Simulation summary

* lanthanum nickel oxide (LaNiO₃) [Imma], -1.5% (001) biaxial strain: PET-OMat-S (machine-learned potential) cell volume per atom 12 Å^3/atom; vs measured: unstrained LaNiO3 (R-3c): volume = 11.25 Å³/atom (diffraction)